Computed values

formula & space group & system & theory & result & lab value \\
\hline
monoclinic Sc2FeRu3C2P2 & Cm & -1.6% (100) biaxial strain & GGA-PBEsol & theoretical bandgap 0.00 eV & - \\
tetragonal AuGa2PSe2 & I-4m2 & - & r²SCAN & E_f -0.40 eV/atom & - \\
Bi2Te3-type In2Te3 & R-3m & - & rVV10 & volume per atom 32.2 Å3/atom & In2Te3 (F-43m): volume = 35.18 Å³/atom (diffraction) \\
cubic VIrCoGa & F-43m & - & AM05 & magnetization M 0.50 Bohr magnetons per atom & - \\
hexagonal UHg2 & P6/mmm & - & BEEF-vdW & average DOS within approximately ±0.2 eV of the Fermi level 1.126 states/eV per atom; average vF 2.218 10⁵ m/s; spin polarization P close to the Fermi level 62.93 %; maximum local spin moment 3.139 Bohr magnetons & - \\
orthorhombic NiAg8In5 & Amm2 & -1% (001) biaxial strain & r²SCAN & volume per atom 18.4 Å3/atom & - \\
LiBa4Bi3O12 & Im-3m & -2% uniaxial strain along [111] & GGA-PBEsol & energy relative to the unstrained structure 2.871 meV/atom; σ_uniaxial (tensile > 0) -2.968 GPa & - \\
tetragonal Ca2Sr2SiGe & P-4m2 & - & vdW-DF-C09 & theoretical smallest direct gap 0.779 eV & - \\
rhombohedral BiNiO3 & R3c & uniaxially strained by +2% along [0001] & PET-OMAD-S (machine-learned potential) & energy relative to the unstrained structure 1.787 meV/atom; σ_uniaxial (tensile > 0) 2.750 GPa & - \\
rhombohedral AgCu8 & R-3 & - & r²SCAN & theoretical density 9.345 g/cc; mean nearest-neighbour (NN) spacing 2.534 Å; cell parameter a 4.483 Å; unit-cell parameter c 18.88 Å; minimum pair distance r_min around Ag sites 2.588 Å & - \\
hexagonal Ni6In2BiSb & P-6m2 & - & MACE-MPA-0 (machine-learned potential) & single-crystal elastic constant C44 42.90 GPa; Hill-averaged Poisson ratio 0.325; longitudinal acoustic velocity (polycrystalline average) 4.205 km/s; shear sound speed (polycrystalline) 2.143 km/s; Debye temperature ΘD from the average sound velocity 281.8 K & - \\
trigonal Al6P3AsSb2 & P3m1 & lattice fixed to that of Ga6P3AsSb2 & GGA-PBEsol & G_VRH 37.25 GPa; Hill-averaged Young's modulus 95.76 GPa; single-crystal elastic constant C11 130.7 GPa; single-crystal elastic constant C12 48.29 GPa; single-crystal elastic constant C13 41.91 GPa; single-crystal elastic constant C33 144.4 GPa & - \\